When SeTeW (No. 186) is calculated with HSE06, the calculated Eg^dir is 1.920 eV. When Cd2SSe (No. 115) (+3% biaxial (001) strain at constant perpendicular cell length) is calculated with r2SCAN, the calculated energy band gap is 1.07 eV. We ran rigid-ion Morse (force field) on calcium tin zirconium oxide (Ca2SnZrO6) (No. 225) (at a pressure of 5 GPa) and found that its volume per atom is 13.1 Å3/atom. When a 2D sheet of Ge2S5SbSc (biaxial strain ε∥ = -2%) is calculated with HSE06, the calculated Eg^dir is 1.177 eV. We ran revPBE on Zr4Co7Ge6 (Im-3m) (+1% uniaxial strain along [001]) and found that its density of states N(E) averaged over approximately EF ± 0.4 eV is 0.556 states/eV per atom, its strain-induced change in total energy is 0.946 meV per atom and its tension-positive uniaxial stress is 2.062 GPa. When NaVS2 (P-3m1) is calculated with PBE, the E_f is -1.03 eV/atom. We ran B3LYP on scandium tantalum niobium oxide (Sc2TaNbO8) (No. 5) and found that its calculated energy band gap is 5.15 eV. When indium sulfide (InS) (No. 12) ((001) in-plane biaxial strain of -0.5%) is calculated with r²SCAN0, the calculated energy band gap is 2.43 eV. When unstrained InS (β, orthorhombic, Pnnm) is measured, the band gap is 2.07 eV (indirect). When InSi2VO8 (I-4m2) is calculated with SevenNet-l3i5 (machine-learned potential), the Hill shear modulus is 61.08 GPa, the VRH Young's modulus is 165.8 GPa, the elastic stiffness constant C11 is 322.2 GPa, the elastic stiffness constant C12 is 134.6 GPa, the elastic stiffness constant C13 is 121.2 GPa and the elastic stiffness constant C33 is 340.9 GPa. We ran LDA on Janus SnSSe (P3m1) and found that its calculated energy band gap is 0.59 eV. As measured, SnSSe (alloy, P-3m1) has a band gap of 1.59 eV (nanostructure, diffuse reflectance). When sodium aluminum silicide (NaAlSi) (No. 129) ((110) in-plane biaxial strain of -0.5%) is calculated with LDA, the density of states N(E) averaged over approximately EF ± 0.2 eV is 0.141 states/eV per atom, the strain-induced change in total energy is 0.218 meV per atom and the average of the two in-plane principal stresses (tension taken as positive) is -0.371 GPa. When Al8C3Si3 (Cm) is calculated with RPBE, the density of states N(E) averaged over approximately EF ± 0.4 eV is 0.188 states/eV per atom. When Ag2BrCl3Hg2 (No. 25) is calculated with PBE+D3, the density of states N(E) averaged over approximately EF ± 0.2 eV is 0.132 states/eV per atom. When magnesium scandium gallium oxide (Mg2ScGa3O8) (No. 8) ((001) in-plane biaxial strain of +0.75%) is calculated with MACE-MPA-0+D3(BJ) (machine-learned potential), the volume per atom is 11.1 Å3/atom. When scheelite-type HfO4Si is calculated with PBE, the E_f is -3.09 eV/atom. Experimentally, HfO4Si (hafnon (zircon structure), I41/amd) has a formation enthalpy of -3.5422 eV/atom (298 K, drop solution calorimetry). We ran PBEsol on intermetallic FeCo2Pt (No. 10) and found that its volume per atom is 12.1 Å3/atom. We ran rev-vdW-DF2 on Pd2SSe3 (No. 7) and found that its E_f is -0.28 eV/atom. We ran HSE03 on a 2D sheet of tungsten molybdenum selenide (WMoSe4) (biaxial strain ε∥ = +1%) and found that its electron affinity χ is 3.71 eV. We ran PBE on intermetallic Hf5Mn2Bi (No. 140) and found that its volume per atom is 20.4 Å3/atom. When Sc2InAl2N5 (I4/mmm) is calculated with PBEsol (remark: without LO-TO splitting), the maximum zone-center phonon frequency (no LO-TO splitting) is 783 1/cm. When GeLi8O6 (No. 148) is calculated with rigid-ion Morse (force field), the volume per atom is 8.3 Å3/atom. As measured, GeLi8O6 (P63cm) has a volume of 9.37 Å³/atom (diffraction). When intermetallic LiMg (No. 187) is calculated with PBE, the calculated energy band gap is 0.00 eV. We ran HSE06@PBE on Mg2CdZn5O8 (Cm) (+1% biaxial strain in the (001) plane) and found that its calculated Eg^dir is 2.489 eV. When Co2GeSi (No. 4) (shear strain of +4.5% between the [001] and [010] directions) is calculated with PBE, the calculated energy band gap is 0.00 eV. When cesium lutetium titanium oxide (CsLuTi2O6) (No. 38) is calculated with PBEsol, the E_f is -2.96 eV/atom. When intermetallic BaAlSn (No. 187) is calculated with r2SCAN (remark: without LO-TO splitting), the maximum zone-center phonon frequency (no LO-TO splitting) is 311 1/cm. We ran MACE-MPA-0 (machine-learned potential) on a sheet of WS2 (+0.75% biaxial strain in its plane) and found that its strain-induced change in total energy is 1.695 meV per atom and its mean normal membrane stress (tension positive) is 1.212 N/m. We ran PBE on CNNbTa (No. 8) (ε_[100] = +1.2%, uniaxial) and found that its volume per atom is 11.3 Å3/atom. When cubic perovskite AlBiO3 is calculated with MACE-MPA-0 (machine-learned potential), the Hill shear modulus is 103.1 GPa, the VRH Young's modulus is 262.8 GPa, the elastic stiffness constant C11 is 298.1 GPa, the elastic stiffness constant C12 is 143.1 GPa, the elastic stiffness constant C44 is 124.7 GPa and the ν (Hill average) is 0.275. When cadmium mercury beryllium sulfide (CdHgBe2S4) (No. 156) is calculated with PBEsol, the lowest optical phonon frequency at Γ (imaginary shown as negative) is 23.94 1/cm. When molybdenum rhenium oxide (MoRe2O9) (No. 123) ((100) in-plane biaxial strain of -1%) is calculated with PBEsol, the average of the two in-plane principal stresses (tension taken as positive) is -7.114 GPa. When sodium gold fluoride (NaAuF4) (No. 140) ((110) in-plane biaxial strain of +2%) is calculated with PBE, the volume per atom is 15.5 Å3/atom. In the lab, unstrained NaAuF4 (I4/mcm) shows a volume of 13.90 Å³/atom (diffraction).